First-principles data

r2SCAN+rVV10 predicts that YSc2Te (space group Cmcm) has an enthalpy of formation of -0.75 eV/atom.
G₀W₀@r2SCAN (with r2SCAN's spin-orbit coupling added) gives thortveitite-type indium disilicate a computed G0W0+SOC direct–fundamental gap difference of 0.07 eV.
r2SCAN+rVV10 gives BiIn3Te2 (space group I4/mmm) (remark: without scattering by electrons; metallic, and in good metals electrons carry most of the heat; the lattice part leaves out scattering by electrons, so may be too high) a Wiedemann–Franz estimate of the electron thermal conductivity in r2SCAN at room temperature of 30.00 W/mK, a r2SCAN-BTE κ_l ∥ a at room temperature of 2.82 W/mK, a lattice contribution to the thermal conductivity along b at room temperature (Boltzmann transport, r2SCAN meta-GGA) of 2.82 W/mK, a c-axis κ_lat at room temperature from first-principles Boltzmann transport (r²SCAN) of 1.10 W/mK, an isotope-pure κ_ph at room temperature, averaged over directions (BTE, r2SCAN) of 2.25 W/mK and a r2SCAN-BTE phonon thermal conductivity at room temperature, maximised over all directions of 2.82 W/mK.
Meep, on r2SCAN with the gap of HSE06 predicts that Ni9O10 (space group P-1) has a wire-grid polarizer extinction ratio at 365 nm of 9.9 dB and a wire-grid polarizer transmittance at 365 nm of 81 %.
r²SCAN predicts that lanthanum monogermanide (LaGe) (space group Cmcm) (temperature: 300) has a four-phonon (4ph) share of scattering among the phonons responsible for heat transport at room temperature from the Peierls–Boltzmann equation in r2SCAN of 8.7 % and a phonon MFP at 50% of cumulative κ_L at room temperature from the Boltzmann transport equation with r2SCAN of 31.0 nm.
Meep, on r2SCAN gives Sr2Pd2Sn (space group Fdd2) a wire-grid polarizer extinction ratio at 365 nm of 16.6 dB and a wire-grid polarizer transmittance at 365 nm of 61 %.
r²SCAN gives the (013) surface of Sc2Ni2Zn (space group Immm) (no spin) a γ_surf of 1.59 J m-2.
PBEsol, with HSE06's band energies gives Ag2GaAlO4 (space group P-3m1) a ρ_acoustic/ρ_total for holes, to the nearest 5% of 20 %, a hole transport lifetime τ_tr of 11 fs, a μ_h along c (tetragonal, trigonal or hexagonal) of 7 cm²/(V s), a hole mobility along the highest-mobility axis (full matrix elements) of 11 cm²/(V s), a thermopower magnitude at a hole density of 10¹⁸ cm⁻³ from the same model of 730 μV/K and a hole DOS effective mass from the HSE06 band structure of 11.77 m_e.
r²SCAN gives KOsO3 (space group Pm-3m) a shear modulus G of 119 GPa and a Young's modulus of 301 GPa.
r2SCAN+rVV10 gives SrLa4Te5 (space group I4/mmm) an enthalpy of formation of -1.87 eV/atom.
r²SCAN predicts that Tc3Co4Ge (space group I4/mmm) has a maximum on-site magnetic moment of 1.64 Bohr magnetons, a saturation magnetic polarisation J_s of 0.00 T, an absolute spin polarisation at the Fermi level of 0.00 % and an E(lowest non-FM order) − E(FM) of -21 meV per magnetic atom.
HSE predicts that copper vanadium telluride (Cu3VTe4) (space group P-43m) has an enthalpy of formation of -0.35 eV/atom.
HSE06, with r2SCAN's spin-orbit correction gives lead(IV) sulfide (PbS2) (space group R-3m) (wavelength: 355, thickness: 2000, diameter: 80, bias: 5, gap: HSE06, bands: semilocal, permittivity: 17) (remark: with an input set by hand) a computed photodiode band gap of 0.87 eV.
r²SCAN predicts that Cd4Ge2O7(O3) (space group Imm2) has a shear modulus G of 13 GPa and a Young's modulus of 37 GPa.
HSE06, intrinsic part, bands filled at 300 K gives Sb3TeS2 (space group P-3m1) a spin Hall conductivity σ_SH from the HSE06 hybrid functional of 104 ħ/e S/cm and a HSE06 intrinsic SHC for a spin current polarized along its flow direction of 36 ħ/e S/cm.
Boltzmann equation in the hybrid HSE06 predicts that O'3-sodium nickel oxide (space group C2/m) (temperature: 300) has a HSE06-BTE average phonon linewidth normalized by frequency at room temperature of 1.74 % and a relative weight of the Wigner coherence term in κ_lat at room temperature (BTE with the HSE06 hybrid functional) of 1.20 %.
Boltzmann equation in r2SCAN predicts that AgZn2GaS4 (space group Pmn21) (temperature: 300) has a BTE-calculated mean phonon thermal conductivity κ_ph at room temperature using the r²SCAN functional of 4.45 W/mK, a lowest directional κ_L at room temperature (r2SCAN, phonon BTE) of 4.29 W/mK, a highest-to-lowest directional ratio of lattice thermal conductivity κ_l at room temperature obtained by solving the BTE with r2SCAN force constants of 1.07, an average frequency-normalised phonon broadening at room temperature at the r2SCAN level of 1.7 % and a r2SCAN coherence fraction κ_C/(κ_P + κ_C) at room temperature of 2.77 %.
r²SCAN predicts that the (11-1) surface plane of gadolinium oxyorthosilicate (Gd2SiO5) (space group C2/c) has a γ_surf of 1.14 J m-2.
HSE gives Mo2TeSe3 (space group P3m1) a computed minimum direct band gap of 1.39 eV and a computed energy gap including spin-orbit interaction of 1.13 eV. As measured, Mo2TeSe3 (alloy, P63/mmc) has an optical gap of 1.42 eV (1 layer, photoluminescence peak).
r²SCAN predicts that NbSn (space group P63/mmc) has a net magnetic moment μ of 0.00 μB per atom.
HSE predicts that holmium aluminate (HoAlO3) (space group Pnma) (remark: 4f moments left out) has a net magnetic moment μ of 0.00 μB per atom.
r²SCAN predicts that TmRhGe (space group Pnma) has a D_calc of 10.58 g/cm^3, a decomposition energy (negative if stable) of -33 meV per atom and a total density of states (TDOS) at E_F of 0.36 per eV per atom.
r2SCAN+D4, from the optical spectrum gives Nb3Se4 (space group P63/m) a Drude plasma frequency of 1.68 eV.
the Boltzmann equation for a metal (on r2SCAN's electron-phonon coupling, with PBEsol's spin-orbit correction) gives γ2′-AuCd an electronic mean free path ℓ at room temperature from r²SCAN, with any spin–orbit coupling correction included of 10.3 nm, an intrinsic (phonon-limited) resistivity ρ_e-ph at room temperature (r²SCAN plus SOC correction, if any) of 9.78 μΩ cm, a ρ(300 K) for 8 nm × 8 nm wire (r2SCAN, SOC-corrected where applicable) of 20.1 μΩ cm, a τ_Drude (300 K, r2SCAN, SOC-corrected where applicable) of 6.7 fs, an electrical resistivity anisotropy ratio (max/min) of 1.23 and a phonon-limited resistivity along the most conductive direction at room temperature of 8.58 μΩ cm.
r2SCAN+rVV10 gives the (101) surface of Sc2Te (space group Pnma) a γ_surf of 1.16 J m-2.
HSE gives Li7SbO6 (space group R3) a computed electronic band gap of 5.67 eV.
r²SCAN predicts that half-Heusler LiGaSi has a computed electronic band gap of 0.38 eV.
r²SCAN predicts that divanadium nitride (V2N) (space group P-3m1) has a D_calc of 6.15 g/cm^3, a decomposition energy (negative if stable) of 59 meV per atom, an energy of cohesion of 5.73 eV/atom and a total density of states (TDOS) at E_F of 0.57 per eV per atom. Experimentally, V2N (hexagonal, P-31m) has a density of 5.99 g/cm³ (theoretical density).
HSE predicts that grossite (calcium dialuminate) (temperature: 300) has a lattice part of the thermal conductivity parallel to c at room temperature (Boltzmann transport theory, HSE06 hybrid DFT) of 11.85 W/mK.
HSE predicts that aluminum vanadate (AlVO4) (space group P3121) has a computed electronic band gap of 5.22 eV.
HSE06+D3 predicts that GeTeS (space group P21/c) (temperature: 300) has a BTE-calculated κ_latt in the direction of easiest heat flow at room temperature (DFT-HSE06) of 1.89 W/mK, an average isotopically pure lattice thermal conductivity at room temperature (BTE, HSE06) of 1.31 W/mK, a fractional four-phonon scattering rate Γ_4/Γ_tot of heat-carrying phonons at room temperature from the HSE06 Boltzmann transport equation (BTE) of 14.9 %, a thermal-conductivity-weighted median phonon mean free path at room temperature from HSE06 BTE calculations of 15.5 nm, a lattice thermal conductivity along the a axis at room temperature from the Boltzmann transport equation with HSE06 of 0.82 W/mK and a lattice thermal conductivity along the b axis at room temperature from the Boltzmann transport equation with HSE06 of 1.22 W/mK.
Boltzmann equation in r2SCAN+U+rVV10 gives Ca3Mo2O7 (space group Cc) (remark: without scattering by spins) a smallest principal value of the lattice thermal conductivity tensor at room temperature from the Boltzmann transport equation with r²SCAN+U of 4.40 W/mK, a ratio of maximum to minimum directional lattice thermal conductivity at room temperature from the Boltzmann transport equation with r2SCAN+U of 1.32, a r2SCAN+U BTE lattice thermal conductivity κ_lat at room temperature, averaged over x, y and z of 5.13 W/mK and a mean phonon thermal conductivity κ_ph at room temperature and 20 nm grain size calculated using r2SCAN with Hubbard U and van der Waals corrections of 2.45 W/mK.